Y$_2$Mg$_7$S$_{10}$ [C2/m, No. 12] by GGA-PBE => net magnetic moment 0.00 μB/atom
FeF$_3$ (ferric fluoride) [P6$_3$/mmc, No. 194] by r²SCAN+U => net magnetic moment 0.00 μB/atom
Yb$_2$SnF$_6$ [R$\bar{3}$m, No. 166] by r²SCAN => net magnetic moment 0.00 μB/atom
Ag$_2$CoBr$_4$ [I$\bar{4}$2m, No. 121] by r²SCAN+rVV10 => net magnetic moment 0.00 μB/atom
PrMg$_8$Pt [P4/m, No. 83] by r²SCAN (remark: 4f moments left out) => net magnetic moment 0.00 μB/atom
Cs$_2$Pd$_3$Tl$_3$Pb$_2$ [R$\bar{3}$m, No. 166] by r²SCAN => net magnetic moment 0.00 μB/atom
Sr$_2$FeTiO$_6$ [R$\bar{3}$m, No. 166] by r²SCAN+U => net magnetic moment 0.40 μB/atom
LiMnGeF$_7$ [P3, No. 143] by r²SCAN+rVV10 (remark: the magnetic order is undecided) => net magnetic moment 0.17 μB/atom
BaTi$_6$S$_8$ [P$\bar{6}$, No. 174] by r²SCAN => net magnetic moment 0.02 μB/atom
MnPdSb [P4/nmm, No. 129] by r²SCAN => net magnetic moment 1.38 μB/atom; vs experiment: MnPdSb (F-43m): net moment = 1.32 μB/atom
CaCu$_3$Ga$_2$Ru$_2$O$_{12}$ [C2/m, No. 12] by r²SCAN => net magnetic moment 0.15 μB/atom
Ni$_5$Te$_3$ [I4/mmm, No. 139] by r²SCAN+rVV10 => net magnetic moment 0.00 μB/atom
CsVP$_2$S$_7$ [C2, No. 5] by r²SCAN => net magnetic moment 0.00 μB/atom
rhombohedral double perovskite lanthanum nickel manganese oxide by r²SCAN+rVV10 => net magnetic moment 0.50 μB/atom; vs experiment: La2NiMnO6 (B-site ordered monoclinic double perovskite, P21/c): saturation moment per atom = 0.425 μB (ceramic, 10 K, SQUID-VSM magnetometry)
KNO$_3$ (nitrate of potash) [R3m, No. 160] by r²SCAN+rVV10 => net magnetic moment 0.00 μB/atom
C$_2$N$_3$Br$_3$ [P2$_1$, No. 4] by r²SCAN+D4 => net magnetic moment 0.00 μB/atom